DFT results

## L12 ZrRh3
SCAN results
unit-cell parameter a: 3.918 Å
observed: a = 3.921 Å (Cu3Au type)

## layered LiVO2 (space group R-3m)
HSE06 results
enthalpy of formation: -2.59 eV atom⁻¹

## tetradymite-type Sb2Te2Se
r2SCANh results
enthalpy of formation: -0.18 eV atom⁻¹

## antifluorite diberyllium boride
BLYP results
unit-cell parameter a: 4.586 Å
observed: a = 4.67 Å (cubic)

## arsenic(III) iodide (space group R-3)
r2SCAN, corrected for spin-orbit coupling results
theoretical bandgap energy: 2.25 eV
observed: band gap = 2.31 eV (90 K, indirect, optical absorption)

## Ba3Gd2P4S16 (space group Pbcn)
PBE0 results
theoretical minimum direct band gap: 4.20 eV

## disodium trititanate (space group P21/m)
RPBE results
atomic volume: 12.8 Å³ per atom
observed: volume = 12.16 Å³/atom (diffraction)

## AgBiP2Se6 (space group R-3), on the r2SCAN+rVV10 structure
TASK results
theoretical bandgap energy: 2.26 eV
observed: band gap = 1.44 eV (single crystal, optical transmission)

## Cu3Au-type Pd3Pb
r2SCAN results
cohesive energy per atom: 4.08 eV atom⁻¹

## wurtzite ZnO (space group P63mc)
r2SCAN results
elastic stiffness coefficient c44: 38.9 GPa
elastic stiffness coefficient c66: 41.8 GPa
observed: C44 = 44 GPa (wurtzite, 298 K), C66 = 44.3 GPa (hexagonal, class 6mm)

## rhombohedral perovskite praseodymium orthoaluminate
r2SCAN+D3 results
remark: of the electrons alone, at long wavelengths
optical refractive index: 2.07
optical anisotropy Δn: 0.0204

## beta-gallium monosulfide (space group P63/mmc)
vdW-DF-cx results
elastic stiffness coefficient c33: 32.0 GPa
elastic stiffness coefficient c44: 10.1 GPa
elastic stiffness coefficient c66: 41.8 GPa
observed: C33 = 38 GPa (Brillouin scattering by Polian et al.), C44 = 8 GPa, C66 = 44.3 GPa (Brillouin scattering by Polian et al.)

## mullite-type BiMn2O5
r2SCAN results
unit-cell parameter a: 7.537 Å
unit-cell edge length b: 8.551 Å
c: 5.734 Å
observed: a = 7.54, b = 8.534, c = 5.766 Å (diffraction, on the paper's own axes)

## neodymium ferrite perovskite
HSE06 results
unit-cell parameter a: 5.615 Å
unit-cell edge length b: 7.762 Å
c: 5.438 Å
observed: a = 5.589, b = 7.762, c = 5.449 Å (293 K, diffraction, on the paper's own axes)

## YFe3 (space group R-3m)
PBE+D3 results
enthalpy of formation: -0.08 eV atom⁻¹

## schreibersite (triiron phosphide)
PBEsol, Reuss's bound at 300 K, on the crystal relaxed again in that results
bulk modulus B_0: 199 GPa
observed: bulk modulus = 162.4 GPa (tetragonal schreibersite-type, 300 K, single-crystal and powder XRD in diamond anvil cell)